Simulation summary

PET-OMat-S (machine-learned potential) run on FeB-type TiSi finished: mean atomic volume = 14.9 Å³/atom
DFT-LDA run on orthorhombic ZnSrOS (Cmcm) finished: mean atomic volume = 16.6 Å³/atom
PET-OMAD-S (machine-learned potential) run on monoclinic ZnLiPTe2Se2 (C2) finished: mean atomic volume = 27.2 Å³/atom
DFT (PBEsol) run on B2 RhFe finished: mean atomic volume = 13.0 Å³/atom [experiment: volume 13.41 Å³/atom (diffraction)]
PBE+D3(BJ) run on MoReS4 (Pm) finished: mean atomic volume = 17.0 Å³/atom
DFT (PBEsol) run on rutile SnO2 (P42/mnm) finished: mean atomic volume = 12.2 Å³/atom [experiment: volume 11.92 Å³/atom (diffraction)]
rev-vdW-DF2 run on monoclinic TiZr2HfSe8 (P2/m) finished: mean atomic volume = 24.3 Å³/atom
PET-OMat-S (machine-learned potential) run on Au2As3 (C2/m) finished: mean atomic volume = 23.1 Å³/atom
r2SCAN meta-GGA run on Ga3Al2InN6 (P31m) finished: mean atomic volume = 11.6 Å³/atom
revPBE+D3 run on monoclinic ZnCdBe2Te4 (Cm) finished: mean atomic volume = 26.4 Å³/atom
RPBE run on β-WC finished: mean atomic volume = 10.6 Å³/atom [experiment: WC (P-6m2): volume 10.32 Å³/atom (diffraction)]
PET-MAD-S 1.6 (machine-learned potential) run on orthorhombic NbTiSi4 (Amm2) finished: mean atomic volume = 14.4 Å³/atom
PET-OMat-S (machine-learned potential) run on cubic Al2CoFe (Fm-3m) finished: mean atomic volume = 11.7 Å³/atom
DFT (PBE) run on monoclinic Cd6SeSTe4 (Cm) finished: mean atomic volume = 33.3 Å³/atom
DFT (PBEsol) run on SrPbZrRuO6 (I-4) finished: mean atomic volume = 12.9 Å³/atom
DFT-LDA run on rock-salt TiN (Fm-3m) finished: mean atomic volume = 9.1 Å³/atom [experiment: volume 9.51 Å³/atom (diffraction)]
GFN1-xTB (tight binding) run on Al3GaAs4 (P-43m) finished: mean atomic volume = 22.2 Å³/atom
PET-OMAD-S (machine-learned potential) run on zinc-blende HfC (F-43m) finished: mean atomic volume = 15.6 Å³/atom
DFT (PBEsol) run on BaHg (Pm-3m) finished: mean atomic volume = 34.1 Å³/atom
rigid-ion Morse (force field) run on tetragonal SnTiSrBaO6 (I-4) (remark: doubtful) finished: mean atomic volume = 13.1 Å³/atom
PET-OMat-S (machine-learned potential) run on monoclinic ordered AlP0.75As0.25 (Cm) finished: mean atomic volume = 21.5 Å³/atom
r2SCAN meta-GGA run on monoclinic NaSb (P21/c) finished: mean atomic volume = 29.8 Å³/atom [experiment: volume 29.80 Å³/atom (diffraction)]
rev-vdW-DF2 run on hexagonal BP (P63/mmc) finished: mean atomic volume = 15.9 Å³/atom [experiment: BP (F-43m): volume 11.68 Å³/atom (diffraction)]
GFN1-xTB (tight binding) run on trigonal ordered GaP0.5As0.5 (P3m1) finished: mean atomic volume = 23.2 Å³/atom